crystal & symmetry & functional & result & expt. \\
\hline
Br6K2Ru & C2/m, No. 12 & r2SCAN+rVV10 & maximum local moment m_max 1.38 Bohr magnetons; μ_0M_s 0.00 T; FM stabilisation energy against the most favourable competing order -19 meV per magnetic atom & - \\
LiMg5Ni2O8 & P4/mmm, No. 123 & r²SCAN & maximum local moment m_max 1.32 Bohr magnetons; μ_0M_s 0.00 T; magnitude of the spin polarisation P at the Fermi energy 0.0 %; FM stabilisation energy against the most favourable competing order -66 meV per magnetic atom & - \\
Cl4Cr2NiS2 & C2/m, No. 12 & r2SCAN+rVV10 & maximum local moment m_max 2.72 Bohr magnetons; μ_0M_s 0.00 T; FM stabilisation energy against the most favourable competing order -42 meV per magnetic atom & - \\
vanadium monosulfide (VS) & Cmcm, No. 63 & r2SCAN+rVV10 & maximum local moment m_max 2.21 Bohr magnetons; μ_0M_s 0.00 T; FM stabilisation energy against the most favourable competing order -353 meV per magnetic atom & - \\
MnNiO6U & P312, No. 149 & r2SCAN+U & maximum local moment m_max 2.64 Bohr magnetons; μ_0M_s 0.59 T; FM stabilisation energy against the most favourable competing order 1.6 meV per magnetic atom & - \\
AlCo2V & Fm-3m, No. 225 & r2SCAN+rVV10 & maximum local moment m_max 1.12 Bohr magnetons; μ_0M_s 0.50 T; magnitude of the spin polarisation P at the Fermi energy 100 %; FM stabilisation energy against the most favourable competing order 108 meV per magnetic atom & ordered moment 0.92 μB (for Co), saturation moment per atom 0.46 μB (L2_1) \\
Ca2CoO6Sn & P2_1/c, No. 14 & GGA-PBE & maximum local moment m_max 0.74 Bohr magnetons; μ_0M_s 0.00 T; FM stabilisation energy against the most favourable competing order -1 meV per magnetic atom & - \\
NaFe4As4 & P4mm & r²SCAN & maximum local moment m_max 2.87 Bohr magnetons; μ_0M_s 0.00 T; magnitude of the spin polarisation P at the Fermi energy 0.0 %; FM stabilisation energy against the most favourable competing order -175 meV per magnetic atom & - \\
CrFeMn6Ti4 & P-3m1, No. 164 & r²SCAN & maximum local moment m_max 2.73 Bohr magnetons; μ_0M_s 0.72 T; magnitude of the spin polarisation P at the Fermi energy 5 % & - \\
CaGa2Mn2 & Immm, No. 71 & r²SCAN & maximum local moment m_max 3.83 Bohr magnetons; μ_0M_s 0.00 T; magnitude of the spin polarisation P at the Fermi energy 0.0 %; FM stabilisation energy against the most favourable competing order -130 meV per magnetic atom & - \\
Fe2HO4 & P-1, No. 2 & r2SCAN+rVV10 & maximum local moment m_max 3.75 Bohr magnetons; μ_0M_s 0.00 T; FM stabilisation energy against the most favourable competing order -200 meV per magnetic atom & - \\
CrF6FeNa & P1, No. 1 & GGA-PBE & maximum local moment m_max 3.42 Bohr magnetons; μ_0M_s 0.10 T; magnitude of the spin polarisation P at the Fermi energy 100 %; FM stabilisation energy against the most favourable competing order -15 meV per magnetic atom & - \\